Ga2Al2BSb5 (R3m) was studied in PET-OMAD-S (machine-learned potential), where its cell volume per atom equals 26.5 Å3/atom.
alpha-nitrogen (N) (P213 starting geometry) was studied in LDA, where its cell volume per atom equals 17.1 Å3/atom.
lanthanum rhodium iron phosphide (La2Rh4FeP3) (P-4m2) was studied in HSE03, where its cell volume per atom equals 16.8 Å3/atom.
Within SCAN+rVV10, ordered GaOCl0.5Br0.5 (Pmm2) is found to have a cell volume per atom of 16.7 Å3/atom.
Co2P2O7 (P21/c) was studied in PET-OMat-S (machine-learned potential), where its cell volume per atom equals 11.0 Å3/atom. When Co2P2O7 (P21/c) is measured, the volume is 10.99 Å³/atom (173 K, diffraction).
Cr5Al2CN2 (R-3m) was studied in r²SCAN (remark: not the ground state), where its cell volume per atom equals 10.9 Å3/atom.
Within LAK, TiGeO4 (Cm) is found to have a cell volume per atom of 11.6 Å3/atom.
Within HSE, strontium magnesium zinc fluoride (SrMgZnF6) (P312) ((0001)-plane biaxial strain: +1%) is found to have a cell volume per atom of 14.2 Å3/atom.
Within MACE-MPA-0 (machine-learned potential), Cu2AlIn5P4S4 (I-42m) is found to have a cell volume per atom of 23.5 Å3/atom.
gallium bismide (GaBi) (I4/m) (pressure: 3 GPa) was studied in GGA-PBEsol, where its cell volume per atom equals 24.1 Å3/atom.
Cd3HgSe4 (R3m) was studied in HSE, where its cell volume per atom equals 29.1 Å3/atom.
ordered AgCl0.5I0.5 (P3m1) was studied in GGA-PBEsol, where its cell volume per atom equals 29.4 Å3/atom.
Within PET-OMAD-S (machine-learned potential), Hf3Pt2NiAl3 intermetallic (P-62m) (uniaxial [0001] strain of +1.6%) is found to have a cell volume per atom of 16.6 Å3/atom.
iron boride (Fe2B3) (Cmcm) was studied in HSE (remark: doubtful), where its cell volume per atom equals 8.4 Å3/atom.
Within GGA-PBEsol, lanthanum(III) fluoride (LaF3) (P6_3/mmc) is found to have a cell volume per atom of 13.5 Å3/atom. Experimentally, LaF3 (P63/mmc) has a volume of 13.70 Å³/atom (diffraction).
Ga4Se3S (P63mc) (at 6 GPa) was studied in PET-OMAD-S+D3(BJ) (machine-learned potential), where its cell volume per atom equals 20.0 Å3/atom.
zinc indium gallium germanide (Zn2In2GaGe) (P1) ((001)-plane biaxial strain: -1.6%) was studied in GGA-PBEsol, where its cell volume per atom equals 19.1 Å3/atom.
Within GGA-PBEsol, gallium aluminum phosphide (Ga2AlP3) (Cm) (pressure: 4 GPa) is found to have a cell volume per atom of 19.4 Å3/atom.
Within PET-OMat-S (machine-learned potential), RbUO3Cl (P2_1/m) (uniaxial [100] strain of +1%) is found to have a cell volume per atom of 22.3 Å3/atom. As measured, unstrained RbUO3Cl (P21/m) has a volume of 20.88 Å³/atom (296 K, diffraction).
Mn3PtPdNi7 intermetallic (Pmmm) (pressure: 6 GPa) was studied in PET-OMat-S (machine-learned potential), where its cell volume per atom equals 11.7 Å3/atom.
La2Ni4ZnGa3 (P-4m2) was studied in MACE-MPA-0 (machine-learned potential), where its cell volume per atom equals 17.8 Å3/atom.
Within HSE, Mn2Au4Ni3 intermetallic (C2/m) is found to have a cell volume per atom of 15.4 Å3/atom.
Within PET-OMat-S (machine-learned potential), tin telluride (Sn2Te3) (R-3m) is found to have a cell volume per atom of 33.2 Å3/atom.
Within LDA, silver sodium vanadium fluoride (AgNaVF6) (F-43m) is found to have a cell volume per atom of 15.5 Å3/atom.
Pt3Ag7 intermetallic (Amm2) was studied in GGA-PBEsol, where its cell volume per atom equals 16.0 Å3/atom.
Within vdW-DF3-opt2, CH3Cl (Cmc21) (at 3 GPa) is found to have a cell volume per atom of 9.5 Å3/atom.
carborundum (SiC) (P3m1) ((11-20)-plane biaxial strain: +2%) was studied in GGA-PBEsol, where its cell volume per atom equals 10.7 Å3/atom. When unstrained SiC (R3m) is measured, the volume is 10.33 Å³/atom (diffraction).
cesium gold phosphide (CsAu2P) (I4_1/amd) was studied in MACE-MPA-0 (machine-learned potential), where its cell volume per atom equals 37.2 Å3/atom.
Pt2CoRu5Al8 intermetallic (I4/mmm) ((100)-plane biaxial strain: -1%) was studied in CHGNet 0.3.0 (machine-learned potential), where its cell volume per atom equals 13.5 Å3/atom.
Within r²SCAN, gallium gold telluride (GaAuTe2) (R-3m) is found to have a cell volume per atom of 24.3 Å3/atom.
Hf9Pd11 (I4/m) (at 4 GPa) was studied in r²SCAN, where its cell volume per atom equals 17.4 Å3/atom.
ordered Mg0.5Zn0.5O (P3m1) was studied in MACE-MPA-0 (machine-learned potential), where its cell volume per atom equals 12.3 Å3/atom.